First-principles data

| Compound | Symmetry | System | Functional | Remark | Result | observed |
|---|---|---|---|---|---|---|
| Al2In2P3As | Pmm2 | - | PET-MAD-S 1.6 (machine-learned potential) | - | formation energy -0.52 eV/atom | - |
| Al11Ta2Ti3 | P4mm | - | DFT-PBEsol | - | formation energy -0.36 eV/atom | - |
| Al6CoPt5 | Cmmm | - | DFT-PBE | - | density 11.53 g/cm³; mean distance to the nearest neighbour 2.583 Å; lattice constant a 4.404 Å; lattice constant b 13.33 Å; lattice constant c 5.869 Å; mean distance from the Pt site to its 8 nearest neighbours 2.665 Å | - |
| Zn6ZrSrGe3 | P-6 | - | PET-MAD-S 1.6 (machine-learned potential) | - | elastic constant C44 41.35 GPa | - |
| Li6NBr3 | C2/m | - | DFT-PBE | - | volume 19.0 Å³/atom | Li6NBr3 (Fm-3m): volume 17.59 Å³/atom (diffraction) |
| Zn3CdMg2O6 | Cm | - | r2SCAN+D3(BJ) | - | theoretical band gap 1.62 eV | - |
| WTe2 | - | isolated sheet, -0.8% in-plane uniaxial strain perpendicular to the shortest lattice vector | DFT-PBE | - | lowest optical phonon at the zone centre (negative if imaginary) 118.2 cm⁻¹ | - |
| TiCsSSe | Pmm2 | - | DFT (LDA) | - | magnetic moment 0.22 μB/atom | - |
| MgCdTi2O6 | R3 | -1.2% uniaxial strain along [1-100] | DFT-PBE | - | theoretical smallest direct gap 3.273 eV | - |
| CdZn2O3 | Cm | +1.5% uniaxial strain along [100] | HSE06@PBE | - | theoretical band gap 1.74 eV | - |
| CrF2 | P2_1/c | +2.4% (100) biaxial strain | DFT (LDA) | - | largest spin moment on one atom 3.722 μB; energy relative to the unstrained cell 3.316 meV/atom; mean in-plane stress, positive in tension 2.014 GPa | unstrained CrF2 (monoclinic distorted rutile, P21/c): ordered moment 3.6 μB (for Cr, neutron powder diffraction) |
| Si-XII | - | - | DFT-PBE | doubtful | elastic Debye temperature 608.9 K | Si (phase not stated): Debye temperature 625 K (100 to 300 K, calorimetric, chosen to fit specific heat at 100-300 K) |
| Si5C3 | Cm | -2.4% biaxial strain parallel to (001), zero out-of-plane strain | DFT-r2SCAN | doubtful | energy relative to the unstrained cell 16.52 meV/atom | - |
| MoTa2Si6 | I4/mmm | - | DFT (LDA) | doubtful: it includes the strain energy of another functional's geometry | formation energy -0.51 eV/atom | - |
| AlCo2Ir | P4/mmm | - | BLYP | - | magnetic moment 0.62 μB/atom | - |
| Cu3NiPt2 | P-3m1 | - | DFT-PBE | - | density of states within about 0.2 eV of the Fermi level 0.822 states/eV per atom; spin polarisation near the Fermi level -49.17 %; largest spin moment on one atom 0.706 μB | - |
| SnSi2O6 | C2 | -0.8% biaxial strain in the (001) plane | vdW-DF-cx | - | volume 13.2 Å³/atom | - |
| Mn3LiNaO6 | C2 | - | PBEsol+U | - | largest spin moment on one atom 3.284 μB | - |
| Sn3S5Se | P3m1 | +1.5% (0001) biaxial strain | PBE+D3(BJ) | - | volume 23.4 Å³/atom | - |
| Sr2HfSnO6 | C2/m | - | DFT-PBEsol | - | hole mass (harmonic mean over directions) 1.986 m_e | - |
| FeI3 | P63/mcm | - | DFT (LDA) | - | magnetic moment 0.26 μB/atom | - |
| Re2Se3Te | - | isolated sheet | rSCAN | doubtful | work function 4.53 eV | - |
| Al2TeSe | R3m | - | CHGNet 0.3.0+D3(BJ) (machine-learned potential) | - | lowest optical phonon at the zone centre (negative if imaginary) 15.08 cm⁻¹ | - |
| Al3As2Sb | P3m1 | +1.5% (10-10) biaxial strain | r2SCAN+rVV10 | - | hole mass (harmonic mean over directions) 0.249 m_e; energy relative to the unstrained cell 4.759 meV/atom; mean in-plane stress, positive in tension 2.040 GPa | - |